Simulation summary

Cl4HgTi2 [No. 12], pressurized to 1.5 GPa | r2SCAN+D3(BJ) (remark: without LO-TO splitting) | top zone-centre optical mode 406 cm-1
Sr2TiAlO6 [Fm-3m] | r2SCAN meta-GGA (remark: without LO-TO splitting) | top zone-centre optical mode 785 cm-1
CdCu2Se2SiTe2 [No. 5] | SevenNet-0+D3(BJ) (machine-learned potential) (remark: without LO-TO splitting) | top zone-centre optical mode 389 cm-1
vacancy-ordered double perovskite Br6Cs2Sn [No. 225] | DFT (PBEsol) (remark: without LO-TO splitting) | top zone-centre optical mode 206 cm-1 [measured: highest zone-centre phonon = 222 cm⁻¹ (298 K, nu3 (t1u) mode)]
B2 AlRu, uniaxial strain ε = -1.5% along [111] | CHGNet 0.3.0 (machine-learned potential) (remark: without LO-TO splitting) | top zone-centre optical mode 182 cm-1
GeSc2Se4 [R3m] | r2SCAN+rVV10 (remark: without LO-TO splitting) | top zone-centre optical mode 299 cm-1
Sc4SiSeS2 [P2/m] | DFT (PBEsol) (remark: without LO-TO splitting) | top zone-centre optical mode 368 cm-1
AlB3N4 [No. 115] | HSE06 hybrid DFT (remark: without LO-TO splitting) | top zone-centre optical mode 1207 cm-1
GaNi2Pd [No. 123], +0.8% biaxial strain parallel to (110) | HSE06 hybrid DFT (remark: doubtful: it relaxed to a cell whose proportions differ from the given one's by over 8%; without LO-TO splitting) | top zone-centre optical mode 239 cm-1
SrSi2-type BaSi2, -1% biaxial strain parallel to (111) | DFT-LDA (remark: without LO-TO splitting) | top zone-centre optical mode 391 cm-1 [measured: BaSi2 (orthorhombic, Pnma): highest zone-centre phonon = 486 cm⁻¹ (film, Raman microscopy)]
D019 Fe3Ga [No. 194], -1.6% biaxial strain parallel to (10-10) | PET-OMat-S (machine-learned potential) (remark: without LO-TO splitting) | top zone-centre optical mode 298 cm-1
MoTa5 [No. 123] | PET-MAD-S 1.6 (machine-learned potential) (remark: without LO-TO splitting) | top zone-centre optical mode 192 cm-1